{"formula": "W2Se3Te", "sg": "Imm2", "case": "-1% biaxial strain in the (010) plane", "xc": "optB88-vdW", "calculated Eg (direct) [eV]": 0.919}
{"formula": "PtPb4", "sg": "P4/nbm", "case": "-1.5% biaxial strain in the (100) plane", "xc": "DFT (PBEsol)", "calculated energy band gap [eV]": 0.00, "observed": "unstrained PtPb4 (P4/nbm): band gap 0 eV (a metal, no gap)"}
{"formula": "CuPt-ordered In2PAs", "sg": "R3m", "case": "-0.5% uniaxial strain along [0001]", "xc": "DFT-LDA", "calculated energy band gap [eV]": 0.00}
{"formula": "LiPtCu", "sg": "Imma", "xc": "DFT-LDA", "N(E) within ~0.2 eV of EF [states/eV per atom]": 0.381}